Ga4NSb3 (space group P-4m2) by GGA-PBEsol => D_calc 5.855 g cm⁻³, mean NN distance 2.430 Å, a-axis length 4.040 Å, lattice constant c 11.44 Å, average distance from the Ga site to its first coordination shell 2.451 Å
layered hexagonal AlN (space group P63/mmc), at 10 GPa by revPBE => mean atomic volume 9.7 A^3/atom [experimental value: AlN (P63mc) at ambient pressure: volume = 10.43 Å³/atom (diffraction)]
CoTi (space group Pm-3m) by GGA-PBEsol => mean Fermi speed 3.253 10⁵ m/s
MgZn4O5 (space group P3m1) by GGA-PBEsol => directional harmonic mean hole mass ⟨1/m_h*⟩⁻¹ 0.655 m_e
Mn5SbFe2O12 (space group Cm) by r²SCAN => magnetic moment 0.30 μB/atom
NaBrF (space group I4/mmm), P = 4.5 GPa by LDA => theoretical band gap E_g 0.32 eV
Al5Ga3N8 (space group P-4), -2.4% biaxial strain in the (100) plane by PBE+D4 => strain energy E_s 11.21 meV atom⁻¹, mean biaxial stress (tension positive) -7.165 GPa
Co2Cu3 (space group R-3m), +3% biaxial strain in the (0001) plane by GGA-PBEsol => lattice strain perpendicular to the (0001) planes -1.880 %
KLaTiO4 (space group P4/nmm), P = 2.5 GPa by B3LYP => theoretical band gap E_g 4.40 eV [experimental value: KLaTiO4 (P4/nmm) at ambient pressure: band gap = 4.09 eV (powder)]
VSnTe4 (space group P3m1) by LDA => magnetic moment 0.24 μB/atom
1T-titanium ditelluride by LDA => mean atomic volume 24.7 A^3/atom [experimental value: volume = 26.76 Å³/atom (diffraction)]
Cu2CN2 (space group I4/mmm), -2.25% biaxial strain in the (100) plane, other dimensions held by GGA-PBEsol (remark: doubtful) => lowest zone-center optical phonon frequency (negative if imaginary) 57.49 cm^-1
BaYMn2O5 (space group P4/mmm) by PET-OMat-S (machine-learned potential) (remark: not the ground state) => C44 42.47 GPa, polycrystalline Poisson's ratio ν (Hill average) 0.282, longitudinal wave velocity of the polycrystalline aggregate 5.853 km/s, S-wave velocity of the polycrystalline material 3.224 km/s, Debye temperature (elastic) 446.8 K
SnGeSiN4 (space group Pm), -0.5% [100] uniaxial strain by HSE06@PBE => theoretical smallest direct gap 3.008 eV
Hg7Se2Te5 (space group R3m) by PET-OMat-S (machine-learned potential) (remark: without LO-TO splitting) => highest optical phonon frequency at Γ 151 cm^-1
indium oxide (In2O3) (space group Pbcn) by GGA-PBEsol => longest In–X distance (X = first-shell neighbor) 2.297 Å
HfMn6Sn6 (space group P6/mmm), +1.5% uniaxial strain along [0001] by r²SCAN => magnetic moment 1.59 μB/atom
GaAlN2 (space group P3m1), (0001)-plane biaxial strain: +1.5% by HSE06@PBE => theoretical smallest direct gap 3.798 eV
barium monogermanide (BaGe) (space group P63/mmc), starting from the NiAs-type structure by LDA => electronic density of states near the Fermi level (within about 0.2 eV) 0.969 states/eV per atom, mean Fermi speed 4.295 10⁵ m/s, energy per atom referenced to the Cmcm structure 588.5 meV atom⁻¹
1T-HfSe2 (space group P-3m1) by PBE+D3(BJ) (remark: without LO-TO splitting) => highest optical phonon frequency at Γ 220 cm^-1
ZrFe6Ge6 (space group P6/mmm), (11-20)-plane biaxial strain: +1.2% by r²SCAN => a-axis length 5.103 Å, lattice constant c 8.259 Å, D_calc 7.753 g cm⁻³, mean NN distance 2.561 Å, minimum first-shell distance around Ge 2.526 Å, longest Ge–X distance (X = first-shell neighbor) 2.830 Å [experimental value: unstrained ZrFe6Ge6 (P6/mmm): a = 5.065, c = 8.057 Å (powder X-ray diffraction)]
zirconium titanate (ZrTiO4) (space group C2/m), +2.4% [010] uniaxial strain by GGA-PBEsol => a-axis length 12.59 Å, b lattice parameter 3.960 Å, lattice constant c 6.742 Å, D_calc 4.189 g cm⁻³, mean NN distance 1.913 Å, minimum first-shell distance around O 1.758 Å [experimental value: unstrained ZrTiO4 (orthorhombic, Pbcn): density = 5.15 g/cm³ (theoretical density from unit cell)]
Bi2OSI2 (space group P-4m2) by PBE+D3(BJ) => electron band mass 0.21 m_e
BAs (space group P63/mmc), +0.5% biaxial strain in the (0001) plane by rev-vdW-DF2 => strain energy E_s 1.198 meV atom⁻¹, mean biaxial stress (tension positive) 2.125 GPa